First-principles data

With r2SCAN+rVV10, we obtain for TlBiO2 (space group C2/c) a calculated band-gap energy of 1.4 eV.

Calculations on RbBiF6 (space group R-3) with DFT-HSE06 yield a calculated band-gap energy of 5.3 eV.

Calculations on Li6Zr2O7 (space group C2/c) with evGW0 yield a calculated band-gap energy of 6.9 eV.

With DFT-r2SCAN, we obtain for Al2BP2O8(PO4) (space group I-4) a calculated band-gap energy of 6.8 eV.

With DFT-r2SCAN, we obtain for CsB2C4 (space group P-6m2) a calculated band-gap energy of 0.0 eV.

With rev-vdW-DF2, we obtain for PtTe2 (space group P-3m1) a calculated band-gap energy of 0.0 eV. When PtTe2 (1T monolayer, P-3m1) is measured, the band gap is 0.51 eV (monolayer, film, scanning tunneling spectroscopy).

With r2SCAN+rVV10, we obtain for LiGaSnSe4 (space group I-4) a calculated band-gap energy of 1.8 eV.

With r2SCAN+rVV10, we obtain for Rb2HgTe2 (space group Ibam) a calculated band-gap energy of 1.5 eV.